Computed values

- germanium disulphide (Fdd2, #43): rSCAN (remark: doubtful: it includes the strain energy of another functional's geometry) heat of formation -0.41 eV per atom [experiment: GeS2 (P21/c): formation enthalpy -0.431 eV per atom (at 298 K, by fluorine bomb calorimetry)]
- CdZnSi₂P₄ (I-4, #82): HSE heat of formation -0.32 eV per atom
- Cd2SSe (I-42d): r²SCAN+rVV10 heat of formation -0.78 eV per atom
- PtCoNi₂Si₂ (platinum cobalt nickel silicide) (P4mm, #99): r²SCAN heat of formation -0.47 eV per atom
- InSc₂Al₂N₅ (indium scandium aluminum nitride) (Imm2, #44): SG4 (remark: doubtful: it includes the strain energy of another functional's geometry) heat of formation -1.11 eV per atom
- LuScBiTe (lutetium scandium bismuth telluride) (P1, #1): GGA-PBEsol heat of formation -0.96 eV per atom
- BaInSiH (P3m1, #156): vdW-DF-C09 heat of formation -0.49 eV per atom
- intermetallic Mo₄Ru (I4/m, #87): r²SCAN+SOC heat of formation 0.10 eV per atom
- Sc2Ti2BiSb (I4mm): TM heat of formation -0.63 eV per atom
- Ge₃P₄ (P-43m, #215): GGA-PBEsol heat of formation 0.02 eV per atom
- intermetallic La₂AuAl₇ (P-4m2, #115): GGA-PBEsol heat of formation -0.47 eV per atom
- LaYPt2B2N2 (P4mm): rev-vdW-DF2 (remark: doubtful: it includes the strain energy of another functional's geometry) heat of formation -1.22 eV per atom